{"formula": "BSe", "sg": "R-3m, #166", "xc": "rev-vdW-DF2", "cell volume per atom [Å^3/atom]": 16.4}
{"formula": "CdZn₂Se₃", "sg": "Imm2, #44", "xc": "optB86b-vdW", "cell volume per atom [Å^3/atom]": 24.9}
{"formula": "ordered Ba₀.₂₅Sr₀.₅Ca₀.₂₅Te", "sg": "Cmmm, #65", "xc": "PBEsol", "compression modulus [GPa]": 36}
{"formula": "ordered KCl₀.₂I₀.₈", "sg": "Immm, #71", "xc": "PBEsol", "E_form [eV atom⁻¹]": -1.69}
{"formula": "PtSiS3", "sg": "C2/m", "xc": "rVV10", "cell volume per atom [Å^3/atom]": 21.4}
{"formula": "VPtAl₂", "sg": "P4/mmm, #123", "xc": "PET-MAD-S 1.6 (machine-learned potential)", "elastic constant C44 [GPa]": 101.0, "ν_H": 0.290, "polycrystalline P-wave velocity [km s⁻¹]": 5.726, "transverse elastic wave velocity in the polycrystal [km s⁻¹]": 3.111, "elastic Debye temperature θ_D [K]": 426.4}
{"formula": "CaPtBr6", "sg": "R-3", "xc": "PBEsol", "cell volume per atom [Å^3/atom]": 27.9}
{"formula": "Zr2InS", "sg": "R3m", "xc": "SOGGA11", "N(E) within ~0.2 eV of E_F [states/eV per atom]": 0.558, "average Fermi velocity [10⁵ m/s]": 3.799}
{"formula": "SrCa₂PbTeSe₃", "sg": "Pm, #6", "xc": "HSE06", "calculated E_g [eV]": 2.82}
{"formula": "Cs₅HBr₂F₂", "sg": "C2/m, #12", "xc": "PBEsol", "m_e* [m_0]": 0.70}
{"formula": "CoNiSn4", "sg": "P4/mmm", "xc": "HSE06", "lowest optical-branch frequency at the BZ center (negative for an imaginary mode) [cm^-1]": 79.73}
{"formula": "Ti₃Mo₂", "sg": "I4/mmm, #139", "xc": "LDA", "N(E) within ~0.2 eV of E_F [states/eV per atom]": 1.567}
{"formula": "CdN6", "sg": "C2", "xc": "vdW-DF-cx", "calculated E_g [eV]": 2.28}
{"formula": "monoclinic Ag₂CO₃", "case": "shear strain of +0.75% between the [001] and [010] directions", "xc": "HISS", "calculated min. direct gap [eV]": 3.641, "E(ε) − E(0) [meV/atom]": 0.060, "τ_shear [GPa]": 0.181}
{"formula": "MnNi₃Ga₂", "sg": "P-3m1, #164", "case": "(0001) in-plane biaxial strain of -1.5%", "xc": "HSE06", "remark": "doubtful", "cell volume per atom [Å^3/atom]": 12.2}
{"formula": "ordered Mg₀.₄Cd₀.₆S₀.₂Se₀.₈", "sg": "R3m, #160", "case": "(0001) in-plane biaxial strain of +1.5%", "xc": "PET-MAD-S 1.6 (machine-learned potential)", "cell volume per atom [Å^3/atom]": 27.5}
{"formula": "CoAs2", "sg": "P21/c", "case": "-0.5% uniaxial strain along [010]", "measured": "unstrained CoAs2 (P21/c): volume 15.42 Å³/atom (diffraction)", "xc": "r2SCAN", "cell volume per atom [Å^3/atom]": 15.3}
{"formula": "Sc₃VN₄", "sg": "Cmmm, #65", "xc": "HSE06", "remark": "doubtful: the run may have ended in a false, metastable or unconverged electronic or spin state", "calculated E_g [eV]": 0.00}
{"formula": "Hf₂Ti₂CN₃", "sg": "Pmm2, #25", "xc": "HSE06", "calculated E_g [eV]": 0.00}
{"formula": "Ca₂In₄SO₇", "sg": "R3m, #160", "xc": "LDA", "remark": "doubtful: it includes the strain energy of another functional's geometry", "mixing enthalpy with respect to Fd-3m CaIn₂O₄ and Fd-3m CaIn₂S₄ [meV/atom]": 40.03}
{"formula": "Pt2Ni2AgIrAl6", "sg": "I4mm", "xc": "HSE06", "N(E) within ~0.4 eV of E_F [states/eV per atom]": 0.242, "ω_max(Γ) of the simulation cell [cm^-1]": 362.6}
{"formula": "ordered ZnS₀.₇₅Te₀.₂₅", "sg": "I-42m, #121", "xc": "vdW-DF3-opt1", "m_e* [m_0]": 0.14}
{"formula": "MgLaNi₂Ge₂", "sg": "P-3m1, #164", "xc": "PET-OMat-S (machine-learned potential)", "compression modulus [GPa]": 92}
{"formula": "1T-TaS₂", "sg": "P-3m1, #164", "xc": "LDA (VWN)", "N(E) within ~0.2 eV of E_F [states/eV per atom]": 0.544, "average Fermi velocity [10⁵ m/s]": 4.961}